Computed values

Measurements on C9H7N3 (P-1) find a volume of 10.68 Å³/atom (100 K, diffraction). According to rVV10, C₉H₇N₃ (No. 2) has a cell volume per atom of 10.2 Å³/atom.
In experiments on RhV3 (Pm-3n), the volume is 13.54 Å³/atom (diffraction). At the DFT-PBEsol level, A15 RhV₃ shows a cell volume per atom of 13.1 Å³/atom.
At the DFT (r2SCAN) level, zirconium cobalt silicide (Zr₃Co₄Si₄) (No. 71) (-0.8% biaxial strain in the (001) plane) shows a cell volume per atom of 13.8 Å³/atom.
In experiments on La2GeI2 (R-3m) at ambient pressure, the volume is 37.51 Å³/atom (diffraction). At the DFT (LDA) level, La2GeI2 (R-3m) (at 4 GPa) shows a cell volume per atom of 32.0 Å³/atom.
According to MACE-MPA-0 (machine-learned potential), the Sc-Pd-Ag-Ga compound Sc₄PdAg₂Ga (No. 166) has a cell volume per atom of 19.5 Å³/atom.
According to hybrid DFT (HSE06), CsGeO₆Cl (No. 149) (-0.8% uniaxial strain along [11-20]) has a cell volume per atom of 14.5 Å³/atom.
Experiment gives Cs2NaCrF6 (R-3m) a volume of 16.88 Å³/atom (diffraction). At the LDA+U level, cesium sodium chromium fluoride (Cs₂NaCrF₆) (No. 225) shows a cell volume per atom of 15.0 Å³/atom.
At the DFT-PBEsol level, NaAc2OsSe6 (Fm-3m) shows a cell volume per atom of 24.7 Å³/atom.
According to DFT (r2SCAN), the Ba-Ir-Rh-In compound BaIrRh₂In₄ (No. 166) (+1.5% biaxial strain in the (11-20) plane) has a cell volume per atom of 23.1 Å³/atom.
According to SCAN+rVV10, Ta2W3Ti2 (R-3m) has a cell volume per atom of 16.2 Å³/atom.
At the HSEsol level, the Pd-In-Sn compound Pd₁₂In₃Sn (No. 123) shows a cell volume per atom of 15.5 Å³/atom.
At the DFT-PBEsol level, ordered SnS₀.₂Se₀.₈ (No. 12) (at 3 GPa) shows a cell volume per atom of 24.6 Å³/atom.
At the hybrid DFT (HSE06) level, the Cr-Co-Pd compound CrCoPd₆ (No. 123) (remark: not the ground state; doubtful) shows a cell volume per atom of 14.9 Å³/atom.
At the PET-OMat-S (machine-learned potential) level, the Ca-Ga-Pb compound Ca₅Ga₄Pb (No. 123) (remark: doubtful: it relaxed to a cell whose proportions differ from the given one's by over 8%) shows a cell volume per atom of 26.0 Å³/atom.
At the r²SCAN+SOC level, Nb3AlN2 (P63/mmc) (-2% biaxial strain in the (0001) plane) shows a cell volume per atom of 13.0 Å³/atom.
According to DFT (r2SCAN), In6PAs2Sb3 (P1) has a cell volume per atom of 31.3 Å³/atom.
At the rVV10 level, C₁₃H₁₀N₄Te₅ (No. 5) shows a cell volume per atom of 14.8 Å³/atom.
At the DFT (r2SCAN) level, copper cobalt tin selenide (CuCoSnSe₄) (No. 74) shows a cell volume per atom of 20.9 Å³/atom.
In experiments on unstrained Ba2LaNbO6 (C2/m), the volume is 16.10 Å³/atom (diffraction). At the DFT-PBEsol level, Ba2LaNbO6 (C2/m) (-3% uniaxial strain along [010]) shows a cell volume per atom of 15.6 Å³/atom.
According to Stillinger-Weber (force field), ZnCd₃SSe₃ (No. 156) (-0.75% uniaxial strain along [1-100]) has a cell volume per atom of 25.4 Å³/atom.
According to DFT (r2SCAN), zirconium tantalum platinum germanide (ZrTa₃Pt₂Ge₄) (No. 8) has a cell volume per atom of 16.8 Å³/atom.
According to SevenNet-0 (machine-learned potential), titanium cobalt nickel silicide (Ti₃Co₂NiSi₃) (No. 8) (-0.75% biaxial strain in the (001) plane) has a cell volume per atom of 14.6 Å³/atom.
According to DFT-PBEsol, hafnium niobium palladium silicide (HfNb₂Pd₁₅Si₃) (No. 65) (-1.6% uniaxial strain along [010]) has a cell volume per atom of 15.0 Å³/atom.
According to HSE06+D3, HfZr2Se6 (P-31c) has a cell volume per atom of 25.8 Å³/atom.
According to DFT-PBEsol, the Y-Pd-Al compound Y₃Pd₂Al (No. 123) has a cell volume per atom of 21.5 Å³/atom.
At the PET-OMat-S (machine-learned potential) level, potassium samarium selenide (KSmSe₂) (No. 166) (+2% uniaxial strain along [11-20]) shows a cell volume per atom of 31.1 Å³/atom.
At the EAM (force field) level, the Mo-Ag compound Mo₄Ag (No. 87) shows a cell volume per atom of 16.2 Å³/atom.
According to rev-vdW-DF2, HfOBr₂ (No. 160) (at 0.5 GPa) has a cell volume per atom of 20.4 Å³/atom.
According to WC, lithium lanthanum yttrium sulfide (Li₂LaYS₄) (No. 119) has a cell volume per atom of 21.7 Å³/atom.
According to DFT-PBEsol, the Ba-Li-In compound Ba₂Li₆In (No. 164) (+3% uniaxial strain along [0001]) has a cell volume per atom of 28.1 Å³/atom.
At the DFT-PBEsol level, the Fe-Ir-Zn-Sn compound FeIr₄Zn₂Sn (No. 123) shows a cell volume per atom of 14.2 Å³/atom.
According to DFT-PBEsol, molybdenum gallium carbide (Mo₂GaC) (No. 166) has a cell volume per atom of 13.2 Å³/atom.